ZnMg3SeTe2S in Pm; DFT-r2SCAN; direction-averaged optical dielectric constant: 5.114; isotropically averaged refractive index n(λ → ∞): 2.261
monoclinic CdAsO2Cl in P2_1/m; DFT-r2SCAN; direction-averaged optical dielectric constant: 4.079; isotropically averaged refractive index n(λ → ∞): 2.020
rhombohedral CsK2BiF6 in R3; DFT-r2SCAN; direction-averaged optical dielectric constant: 2.185; isotropically averaged refractive index n(λ → ∞): 1.478; birefringence (ne − no): -0.015
SiSe2O6 in P21/c; DFT-r2SCAN; direction-averaged optical dielectric constant: 3.258; isotropically averaged refractive index n(λ → ∞): 1.805
triclinic ordered Hf0.75Zr0.25O2 in P1; r2SCAN+D3(BJ)-ATM; direction-averaged optical dielectric constant: 4.787; isotropically averaged refractive index n(λ → ∞): 2.188
rhombohedral ordered Mg0.2Cd0.8S0.4Se0.6 in R3m; DFT-PBEsol (remark: doubtful); direction-averaged optical dielectric constant: 6.707; directionally averaged lattice thermal conductivity κL at 300 K: 5.640 W m-1 K-1; κL (⊥ c, 300 K): 6.254 W m-1 K-1; phonon thermal conductivity along the c-axis at 300 K: 4.413 W m-1 K-1; average κL at 300 K (isotopically pure): 5.754 W m-1 K-1; isotropically averaged refractive index n(λ → ∞): 2.590
trigonal ordered K0.75Rb0.25TlS in P3m1; DFT-PBEsol; direction-averaged optical dielectric constant: 5.747; isotropically averaged refractive index n(λ → ∞): 2.397
tetragonal perovskite KNbO3, +1% [001] uniaxial strain; HLE16; direction-averaged optical dielectric constant: 5.362; isotropically averaged refractive index n(λ → ∞): 2.316; birefringence (ne − no): -0.397 [experiment: unstrained KNbO3 (Amm2): electronic permittivity = 4.69, refractive index = 2.3, size of the birefringence = 0.1478 (single crystal)]
orthorhombic YTeF in Cmcm; DFT-r2SCAN; direction-averaged optical dielectric constant: 5.791; isotropically averaged refractive index n(λ → ∞): 2.406
tetragonal AlGa2PAs2 in I-4m2, +3% [100] uniaxial strain; DFT-PBEsol (remark: doubtful); direction-averaged optical dielectric constant: 11.46; isotropically averaged refractive index n(λ → ∞): 3.385
YLuTi2N2O4 in C2; DFT-PBEsol; direction-averaged optical dielectric constant: 7.994; isotropically averaged refractive index n(λ → ∞): 2.827
Ca4AsTe2Cl in I4/mmm; AK13; direction-averaged optical dielectric constant: 4.966; isotropically averaged refractive index n(λ → ∞): 2.228
tetragonal ordered In0.5Al0.5N in P-4m2; DFT-PBEsol (remark: doubtful); direction-averaged optical dielectric constant: 6.391; directionally averaged lattice thermal conductivity κL at 300 K: 104.2 W m-1 K-1; κL (⊥ c, 300 K): 117.7 W m-1 K-1; phonon thermal conductivity along the c-axis at 300 K: 77.31 W m-1 K-1; average κL at 300 K (isotopically pure): 105.4 W m-1 K-1; isotropically averaged refractive index n(λ → ∞): 2.528
NaHgSbSe4 in I-4, on the lattice of NaHgSbS4; GAM (remark: doubtful); direction-averaged optical dielectric constant: 6.727; isotropically averaged refractive index n(λ → ∞): 2.594
cubic perovskite CsYbCl3 in Pm-3m, +2.4% [110] uniaxial strain; BLYP+D3(BJ) (remark: doubtful); direction-averaged optical dielectric constant: 3.207; isotropically averaged refractive index n(λ → ∞): 1.791
beta-Ga2Se3 in Cc, +4.5% biaxial strain in the (010) plane, other dimensions held; DFT-PBEsol (remark: doubtful); direction-averaged optical dielectric constant: 8.117; isotropically averaged refractive index n(λ → ∞): 2.849 [experiment: unstrained Ga2Se3 (F-43m): refractive index = 2.7 (Wemple-DiDomenico fit to the index from reflectance below the gap); unstrained Ga2Se3 (phase not stated): electronic permittivity = 8.9]
monoclinic CsSiH2 in C2; DFT-PBEsol; direction-averaged optical dielectric constant: 3.567; isotropically averaged refractive index n(λ → ∞): 1.889
monoclinic CsGaSe2 in C2/c; DFT-r2SCAN; direction-averaged optical dielectric constant: 3.987; isotropically averaged refractive index n(λ → ∞): 1.997
tetragonal Rb2NbSeBr4Cl in I4mm; r2SCAN+D3(BJ)-ATM; direction-averaged optical dielectric constant: 3.957; isotropically averaged refractive index n(λ → ∞): 1.989
monoclinic ordered Sc1.5Al1.5NO3 in C2/m; DFT-r2SCAN; direction-averaged optical dielectric constant: 4.319; isotropically averaged refractive index n(λ → ∞): 2.078
MgCdZn3Se5 in R3m, on the lattice of MgCdZn3S5; DFT-PBEsol; direction-averaged optical dielectric constant: 6.761; isotropically averaged refractive index n(λ → ∞): 2.600
trigonal Ba3SrTaNbO9 in P3m1; r2SCAN+D3(BJ); direction-averaged optical dielectric constant: 4.193; isotropically averaged refractive index n(λ → ∞): 2.048; birefringence (ne − no): -0.062
ZnGa2STe2Se in P1, +0.8% biaxial strain in the (100) plane; DFT-PBEsol (remark: doubtful); direction-averaged optical dielectric constant: 9.157; isotropically averaged refractive index n(λ → ∞): 3.026
orthorhombic Pb3ZnS4 in Amm2; DFT-r2SCAN (remark: doubtful); direction-averaged optical dielectric constant: 10.89; isotropically averaged refractive index n(λ → ∞): 3.300